Computed values

## C2H6N4Se2 in P21/c
r²SCAN+D3(BJ) results
calculated lowest direct band-gap energy E_dir: 1.520 eV

## Hf2P3 in Cmcm
DFT (r2SCAN) results
E_form: -0.92 eV atom⁻¹

## Sc2In2P3F3 in C2
hybrid DFT (HSE06) results
calculated Eg: 1.21 eV

## Sc3YLi4Te8 in C2/m
MS1 results
hole effective mass (harmonic mean over directions): 0.281 m_0

## PtPdSi2 in Fm-3m
HSE12 results
density of states within about 0.2 eV of the Fermi energy: 0.226 states/eV per atom
average band velocity magnitude at EF: 12.26 10⁵ m/s

## wurtzite cadmium(II) oxide, uniaxial strain ε = -1% along [11-20]
AM05 results
remark: without LO-TO splitting
highest-frequency Γ mode without LO–TO splitting: 436 cm⁻¹
measured: unstrained CdO (rocksalt, Fm-3m): highest zone-centre phonon 262 cm⁻¹ (infrared measurements)

## Zn4Ag4Au in I4/mmm
MACE-MPA-0 (machine-learned potential) results
remark: doubtful: it relaxed to a cell whose proportions differ from the given one's by over 8%
cell volume per atom: 16.4 Å3/atom

## CuTi2Hf in P4/mmm
DFT (PBEsol) results
density of states within about 0.2 eV of the Fermi energy: 0.967 states/eV per atom
average band velocity magnitude at EF: 2.173 10⁵ m/s
G_Hill: 53.35 GPa
polycrystalline Young's modulus (Hill): 140.1 GPa
C11: 201.8 GPa
C12: 67.81 GPa